DFT results

Calculations on MgTi2Rh5Pd4 (Pmm2) (compare: mixture) with RPBE yield a V_RPBE of 15.13 Å³ per atom and a ΔEf (RPBE) of -0.548 eV/atom.
Calculations on half-Heusler BiNiY (F-43m) (compare: mixture) with RPBE yield a V_RPBE of 23.48 Å³ per atom and a ΔEf (RPBE) of -0.660 eV/atom.
With RPBE, we obtain for rhombohedral AsF6K (compare: mixture) a V_RPBE of 17.67 Å³ per atom and a ΔEf (RPBE) of -2.335 eV/atom. Experiment gives it a volume of 14.17 Å³/atom (291 K, diffraction).
With RPBE, we obtain for AsCuSr (P6_3/mmc) (compare: mixture) a V_RPBE of 23.67 Å³ per atom and a ΔEf (RPBE) of -0.768 eV/atom.
Calculations on O4PbW (I4_1/amd) (compare: structure) with RPBE yield a V_RPBE of 18.76 Å³ per atom and a ΔEf (RPBE) of -1.846 eV/atom. In experiments on O4PbW (I41/a), the volume is 14.87 Å³/atom (1 K, diffraction). In experiments on O4PbW (stolzite, I41/a), the formation enthalpy is -268.1 kcal/mol.
With RPBE, we obtain for Co2O2(SO4)·2H2O (I-4) (compare: mixture) a V_RPBE of 10.68 Å³ per atom and a ΔEf (RPBE) of -0.938 eV/atom.
Calculations on B2MnSm (Pnma) (compare: mixture) with RPBE (remark: 4f levels left out) yield a V_RPBE of 12.98 Å³ per atom and a ΔEf (RPBE) of -0.339 eV/atom.
With RPBE, we obtain for Al4Nb (P4/nmm) (compare: mixture) a V_RPBE of 16.46 Å³ per atom and a ΔEf (RPBE) of -0.309 eV/atom.
With RPBE, we obtain for B6MoU2 (Pbam) (compare: elements) a V_RPBE of 10.93 Å³ per atom, a ΔEf (RPBE) of -0.580 eV/atom and a maximum local magnetic moment (RPBE) of 0.50 Bohr magnetons.
With RPBE, we obtain for CuNbO3 (C2/m) (compare: unasked) a V_RPBE of 15.04 Å³ per atom and a ΔEf (RPBE) of -1.854 eV/atom. In the lab, it shows a volume of 13.54 Å³/atom (diffraction).
Calculations on B2MnO4 (C2/c) (compare: mixture) with RPBE yield a V_RPBE of 9.12 Å³ per atom, a ΔEf (RPBE) of -1.961 eV/atom and a maximum local magnetic moment (RPBE) of 4.13 Bohr magnetons.
Calculations on H3La2Se (P-3m1) (compare: mixture) with RPBE yield a V_RPBE of 17.13 Å³ per atom and a ΔEf (RPBE) of -0.936 eV/atom.